Within r²SCAN, LaFeGeO5 [C2/c, monoclinic] is found to have a calculated band gap of 1.36 eV.
Within r²SCAN, GdIn2O4 [R3m, rhombohedral] is found to have an energy of formation of -2.38 eV per atom.
Within r²SCAN, SmCrS3 [Pnma, orthorhombic] is found to have an energy of formation of -1.73 eV per atom.
manganous oxide (MnO) [I-4m2, tetragonal] was studied in r2SCAN+U, where its energy of formation equals -1.97 eV per atom. In the lab, MnO (Fm-3m) shows a formation enthalpy of -384.8 kJ/mol (298 K, Kubaschewski thermochemical tables).
Within r2SCAN+rVV10, Cu2SnPS4F [P2_12_12_1, orthorhombic] is found to have an energy of formation of -0.71 eV per atom.
Within r²SCAN, W2SiO6 [P2_1, monoclinic] is found to have a density of 8.05 g/cm³, an energy above competing phases of 109 meV/atom, a cohesive energy of 6.48 eV/atom and a states at Fermi level of 0.09 per eV per atom.
Within r²SCAN, Ba2Fe3PdGe4 [P4_2/mcm, tetragonal] is found to have a bulk modulus of 51 GPa.
MoCrAl4 [Pmmm] was studied in r²SCAN, where its energy of formation equals -0.13 eV per atom.
Within r2SCAN+U, MnSi2B2O8 [P-3c1] (remark: the magnetic order is undecided) is found to have a largest atomic moment of 4.40 μB, a magnetisation of 0.44 T and a lead of parallel spins over the best other order of 0.0 meV per magnetic atom.
Within r2SCAN+rVV10, MgSb5 [P-3m1, trigonal] is found to have an energy of formation of -0.11 eV per atom.
Within r²SCAN, Mn2PdZn3 [P4/mmm, tetragonal] is found to have a net moment of 0.00 μB per atom.
Within r²SCAN, AuMoN [C2/m, monoclinic] is found to have an energy of formation of -0.30 eV per atom.